DFT results

* pyrite CoS2: r2SCAN meta-GGA volume 14.1 Å^3/atom; vs expt.: volume = 14.16 Å³/atom (295 K, diffraction)
* chalcopyrite SnMgP2: r2SCAN+rVV10 volume 24.8 Å^3/atom
* kotulskite (PdTe): DFT (PBEsol) volume 21.0 Å^3/atom; vs expt.: volume = 21.17 Å³/atom (diffraction)
* Zn2CaO3 (Immm): r2SCAN meta-GGA volume 11.5 Å^3/atom
* Rh2FeSe4 (C2/m): r2SCAN meta-GGA volume 19.1 Å^3/atom
* RuNi2 (Immm): OFR2 volume 11.4 Å^3/atom
* PbPd2O4 (I41/a): DFT (PBEsol) volume 12.2 Å^3/atom
* Sr2P2Se6 (P21/c): r2SCAN+rVV10 volume 26.7 Å^3/atom; vs expt.: volume = 26.68 Å³/atom (diffraction)